First-principles data

In experiments on CsInCl3 (charge-ordered distorted double perovskite, I4/m), the optical gap is 3.0 eV (300 K, optical absorbance).
Q: What does HSE03 give for CsInCl3 (P63/mmc)?
A: The theoretical E_g is 0.00 eV.

Q: What does HSE06@PBE give for Li2HfMoO6 (R-3)?
A: The theoretical E_g is 4.02 eV.

Q: What does GGA-PBE give for Rb3Bi2 (C2/c) (on the lattice of Cs3Bi2)?
A: The theoretical E_g is 0.00 eV.

Q: What does GGA-PBE give for an atomically thin sheet of ZnBi2Te4 (in the MnBi2Te4 lattice)?
A: The theoretical E_g is 0.62 eV.

Q: What does r²SCAN give for In3PAsSb (Cm) (+1.5% axial strain in the [100] direction) (remark: doubtful: the gap is so narrow that the bands may be crossed or inverted)?
A: The theoretical E_g is 0.02 eV.

Q: What does PBE+U give for La4MnOS6 (P63mc) (remark: not the ground state)?
A: The theoretical E_g is 2.30 eV.

Task: estimate the vdW-DF-cx result for Zr3Ta3Ga4 (Amm2).
Answer: theoretical E_g 0.00 eV

Experimentally, unstrained La2Sn2O7 (cubic, Fd-3m) has an optical gap of 3.93 eV (hydrothermal powder, 13 nm crystallites, from absorption edge, UV-vis diffuse reflectance).
Task: estimate the DFT-LDA result for La2Sn2O7 pyrochlore (biaxial ε_∥ = -4.5%, (001) plane).
Answer: theoretical E_g 2.91 eV

Q: What does GGA-PBE give for YScIn2N4 (C2)?
A: The theoretical E_g is 0.80 eV.

Q: What does GGA-PBE give for Mg4Te3Se (P-43m)?
A: The theoretical E_g is 2.08 eV.

Task: estimate the GGA-PBEsol result for Hf3Ir (P63/mmc) (under an applied pressure of 5 GPa).
Answer: theoretical E_g 0.00 eV

Q: What does HSE give for an atomically thin sheet of CdO (+1.2% in-plane biaxial strain)?
A: The theoretical E_g is 0.89 eV.

Task: estimate the r²SCAN+rVV10 result for BaPbTiSnO6 (I-4).
Answer: theoretical E_g 3.42 eV

Task: estimate the GGA-PBE result for Mg2Mn2SeTe3 (P3m1) (remark: not the ground state).
Answer: theoretical E_g 0.00 eV

Q: What does revPBE give for Fe4Pt (I4/mmm)?
A: The theoretical E_g is 0.00 eV.

As measured, Ga0.2In0.8As (alloy, F-43m) has a band gap of 0.51 eV (film, 300 K, direct; epitaxial single crystal on (100) GaAs, n = 1e17-1e18 cm-3, electroreflectance).
Task: estimate the DFT-LDA result for In4GaAs5 (Imm2) (shear strain of +2.25% between the [010] and [100] directions).
Answer: theoretical E_g 0.00 eV